{"compound": "bare (100) face of TiN", "system": "reaction [C4H9S]* + MoF6 → F* + [C4H9S]MoF5* at a full inhibitor layer of butanethiol (bound by BuSH → C4H9S* + ½ H2; 5.6 per nm²), A = 1.78 nm², P = 10 Pa", "method": "transition-state theory on rev-vdW-DF2//r2SCAN+rVV10", "remark": "not checked against measurements; from a constrained structure, not a true saddle; in the adsorbed product the ligand only bridges to the surface; its electronic state is in doubt; other bonds change too; the adsorbed precursor is ionized, so this holds only at about one per cell; the reference layer relaxed to a lower form; the top may be a constrained point on the way into the layer; with estimated vibrations", "log10 of the net rate per site in s⁻¹ at 250 °C, ignoring competing reactions": -12.7, "log10 of the net rate per site in s⁻¹ at 400 °C, ignoring competing reactions": -10.8, "log10 of the net rate per site in s⁻¹ at 550 °C, ignoring competing reactions": -11.3}
{"compound": "B19 AuCd", "space_group": "Pmma", "method": "HSE06", "remark": "not checked against measurements", "resistivity–mean free path product for transport along a, constant-λ approximation [×10⁻¹⁶ Ω m²]": 9.02, "ρ₀λ product along b (constant mean free path approximation) [×10⁻¹⁶ Ω m²]": 9.45, "ρλ along the c axis at constant λ [×10⁻¹⁶ Ω m²]": 9.86, "ρλ averaged over directions at constant λ [×10⁻¹⁶ Ω m²]": 9.43}
{"compound": "single Cu adatom on a 1-ML pseudomorphic Cu film on Rh(111)", "method": "RPBE", "remark": "the same calculation in r2SCAN+rVV10 missed its lab check on metal adatoms; the added element's arrangement is assumed", "E_b of the adatom relative to the free atom (negative = bound) [eV]": -2.471}
{"compound": "interstitial H in amorphous In-Zn oxide (In:Zn = 2:1)", "method": "HSE06 (relaxed in HSE06)", "remark": "a learned potential made the glass; not checked against measurements; some of its traps are shallow in r2SCAN, and may ionise in a larger cell", "SD over sites of E(OH beside 2 trapped e⁻) − E(hydride) at q = -1 [eV]": 0.57}
{"compound": "oxygen interstitial impurity at the Σ75 asymmetric boundary in bcc molybdenum ((3 -4 0)/(2 -11 10), 52.2° misorientation)", "system": "site ranked 11 of 142 by stability with a machine-learned interatomic potential (1 = most stable), 0.67 solute atoms/nm²", "method": "LAK + Landauer transport", "remark": "the same calculation in r2SCAN missed its lab check on pure metals' clean boundaries", "solute-induced increase in specific grain boundary resistance [fΩ m²]": 0.068, "area-specific resistance [fΩ m²]": 1.07, "average probability that an electron coming from the (3 -4 0) grain is reflected [%]": 55.1, "average probability that an electron coming from the (2 -11 10) grain is reflected [%]": 54.4, "ballistic Landauer conductance per unit area [×10¹⁵ S/m²]": 0.5138}
{"compound": "Al(N(CH₃)₂)2* + RhF₆* → Al(N(CH₃)₂)2F* + RhF₅* on the Al/Rh-terminated RhAl(110) surface", "method": "optB88-vdW//rev-vdW-DF2", "remark": "the same calculation in rev-vdW-DF2 missed its lab check; the path may rise further; a lower minimum lies just before the saddle; only an estimate, as no saddle converged; further bonds break past the saddle; the top lies below the separated reactants or products", "activation barrier with respect to the separately adsorbed reactants [eV]": -0.47}
{"compound": "NH₂/NH-terminated a-Si₃N₄ (4.3 NH₂ nm⁻², 4.3 NH nm⁻²)", "system": "etch step (*N)3Si(NH2) + HF(g) → (*N)2SiF(NH2) + *NH (HF breaking the Si-N back bond, with a neighbouring group of the surface as the proton's relay), four-coordinate Si site, Si-N = 1.72/1.75/1.77/1.77 Å in the initial state, 1.77 Å bond dissociates, 1.16 nm² periodic cell", "method": "HSE06-D3(BJ)//r2SCAN+rVV10", "remark": "one patch of a glass that a learned potential made; one site of one small amorphous model; the saddle covers only a later part of the step; the surface is metastable, as it has a lower form", "calculated energy gap E_g of the thin slab with its surface states at the transition state [eV]": 4.34}
{"compound": "amorphous Al2O3 with 7.2 OH per nm²", "system": "benzaldehyde adsorbed, 1.11 nm² cell", "method": "r2SCAN+rVV10", "remark": "one patch of a glass that a learned potential made; the slab has a lower form", "d(O_ads–Al_surf), shortest [Å]": 2.00, "sum of the Bader net atomic charges over the adsorbed molecule [e]": 0.00}
{"compound": "bare monoclinic-phase HfO₂ (-111) substrate", "system": "C atom (bonded to 2 H, C and S) of intact adsorbed EtSH, θ = 0.76 nm⁻²", "method": "PBEsol ΔSCF on r2SCAN+rVV10 geometries", "remark": "its lab check passed, but had no case like this; at best metastable, as a reacted form is lower", "C 1s core-electron binding energy (CEBE) from the adsorbate-free substrate's vacuum level on a scale anchored to one measured line [eV]": 290.90}
{"compound": "elementary step CHCCHCCCHCHO* + O* → CHCCHCCCHCO* + OH* on Ru(10-11)", "method": "r2SCAN+rVV10//rev-vdW-DF2", "remark": "not checked against measurements", "reaction energy E_rxn, non-interacting separate adsorbates [eV]": -0.09}
{"compound": "In-Ga-Zn oxide (amorphous, 4:1:1 metal atomic ratio)", "system": "In atom (bonded to 6 O at 2.14 to 2.30 Å) (the higher in coupling of 2 such), pristine, quenched model 4", "method": "LAK on r2SCAN geometries", "remark": "such values missed their lab check, which had only other elements; a learned potential made the glass", "¹¹⁵In C_Q [MHz]": 94}
{"compound": "the gas-phase dissociation Si(nPr)F3 → SiF3 + nPr", "method": "B2GP-PLYP-D3(BJ)//ωB97X-D3(BJ)", "remark": "not checked against measurements", "0 K bond dissociation energy [eV]": 4.12}
{"compound": "amorphous InGaZnO4 of low density (5.24 g/cm³)", "system": "O atom (bonded to 2 Ga and 1 Zn at 1.80 to 1.91 Å), defect-free, quenched sample 2", "method": "LAK on r2SCAN geometries", "remark": "such values missed their lab check; a learned potential made the glass", "¹⁷O quadrupolar coupling constant C_Q [MHz]": 5.11}
{"compound": "amorphous In-Ga-O with In:Ga = 1:1", "system": "O atom (of those within 4 Å) whose 1s level changes most at an O vacancy (charge 0)", "method": "r2SCAN with half a core hole", "remark": "such values missed their lab check; a learned potential made the glass; some sites may ionize in a larger cell; some sites aren't minima in HSE06; some sites include a lasting rearrangement of the glass", "first-moment (centroid) shift ΔE of the O K-edge absorption versus the same atom in the defect-free host, mean for 16 sites [eV]": -0.13, "change in centroid energy of an atom's O K-edge absorption on introducing the defect, lowest of 16 sites [eV]": -0.69, "ΔE_centroid (O K-edge XAS, same atom with defect minus without, max over 16 sites) [eV]": 0.24, "1σ spread in the O K-edge centroid shift across 16 sites [eV]": 0.23}
{"compound": "SrPb", "space_group": "Cmcm", "system": "axes c < a < b", "method": "RPBE", "lattice constant a [Å]": 5.200, "length of lattice vector b [Å]": 12.613, "lattice constant c [Å]": 4.777, "expt.": "a = 5.018, b = 12.23, c = 4.648 Å (diffraction, on the paper's own axes)"}
{"compound": "Si(OEt)4 adsorbed on bare Ir(111)", "system": "non-dissociative adsorption, θ = 0.98 nm⁻²", "method": "r2SCAN+rVV10", "remark": "this method missed its lab check", "adsorption energy E_ads (negative = exothermic) [eV]": -1.70}
{"compound": "clean (110) surface of tungsten", "system": "reacted MoO2Cl2 (split into ClMoO2 (on W) and Cl (on W)), θ = 0.88 nm⁻²", "method": "r2SCAN on r2SCAN+rVV10 geometries", "remark": "other products may be lower", "work function Φ of the adsorbate/substrate system [eV]": 4.81}
{"compound": "silicon-I", "system": "interstitial Zr, charge +2, spin 1, about C3v symmetry, nucleus: Si with 4 Si at 2.35 to 2.36 Å, 5.97 Å from the atom with the most spin, mean of 3 alike", "method": "DD-PBE0 on HSE06 geometries", "remark": "the isotropic part lacks core polarization", "Fermi-contact hyperfine coupling a for silicon-29 [MHz]": -6.18, "axial spin-dipolar term b of the ²⁹Si A-tensor (A∥ = a_iso + 2b) [MHz]": -0.32}
{"compound": "clean (101) facet of anatase-phase TiO₂", "system": "ordered monolayer of the carboxylic acid C13H10O2 (R-COOH → RCOO* + H*, R = biphenyl-4-yl, H* on a surface anion), grafting density 5.17 molecules/nm², 2 per simulation cell", "method": "rev-vdW-DF2", "remark": "this kind of calculation missed its lab check; such tilts were far too large; protons moved, so the layer isn't quite the equation's product", "mean tilt angle θ of the tails relative to the surface normal [deg]": 12}
{"compound": "reaction Cu(P(CH3)3)(acac)* → Cu(P(CH3)3)* + acac* on Cu(111)", "system": "acac: acetylacetonate", "method": "optB88-vdW//rev-vdW-DF2", "remark": "this method puts whole depositions too far uphill", "reaction energy E_rxn, non-interacting separate adsorbates [eV]": 0.36}
{"compound": "bond scission in SiHCl* yielding SiH* + Cl* on Si-terminated TiSi(210) (axes chosen so that b < c < a)", "method": "harmonic transition-state theory on r2SCAN+rVV10//rev-vdW-DF2", "remark": "the same calculation in rev-vdW-DF2 missed its lab check on barriers", "log10 k_fwd (s⁻¹) at 200 °C": 11.2, "log10 k_fwd (s⁻¹) at 300 °C": 11.4, "log10 k_fwd (s⁻¹) at 400 °C": 11.6, "log10 of the site-normalized backward rate constant in s⁻¹ at unit coverages, 300 °C": 11.4}
{"compound": "lithium tin sulfide (LiSnS₂)", "space_group": "R-3m", "method": "r2SCAN", "remark": "the lattice has imaginary phonons at 295 K in one or more functionals", "hexagonal lattice constant a [Å]": 3.787, "c (hexagonal axes) [Å]": 18.795}
{"compound": "gaseous Ga(acnac)3", "system": "acnac: 4-methylamino-3-penten-2-onato", "method": "PBE0-D3(BJ)", "molecular dipole [D]": 2.10, "HOMO eigenvalue [eV]": -5.58, "calculated E_LUMO − E_HOMO [eV]": 4.87, "ZPE [kJ/mol]": 1213.2, "absolute entropy at 298 K (standard state) [J/(mol K)]": 775, "harmonic vibrational frequency of the most intense IR band [cm-1]": 1657}
{"compound": "isolated neutral F–Ga diatomic system", "system": "lowest state found, head-on (180° c.m. scattering), c.m. energies", "method": "scalar-relativistic MP2", "remark": "not checked against measurements", "minimum interatomic separation R_min in a collision at 1 eV [Å]": 1.288, "minimum interatomic separation R_min in a collision at 3 eV [Å]": 1.251, "minimum interatomic separation R_min in a collision at 10 eV [Å]": 1.161, "minimum interatomic separation R_min in a collision at 30 eV [Å]": 1.022, "minimum interatomic separation R_min in a collision at 100 eV [Å]": 0.821, "minimum interatomic separation R_min in a collision at 300 eV [Å]": 0.604}